DFT results

Compound; Space group; Functional; V/N [Å3/atom]; observed
Be5Te3Se2; I-4m2; r2SCAN meta-GGA; 20; -
CoAl4; Cmmm; r2SCAN meta-GGA; 15; -
BiAl2Se4; P4/nnc; r²SCAN+rVV10; 27; -
Cr2O(PO4); C2/c; r²SCAN+U; 11; -
Pd2AgBi; Fm-3m; r2SCAN meta-GGA; 18; -
Bi4O7; P-1; HSEsol; 15; volume 15.47 Å³/atom (diffraction)
NbVO4; P21/c; r²SCAN+U; 11; -
Cu2HgSnTe3S; Cm; r2SCAN meta-GGA; 28; -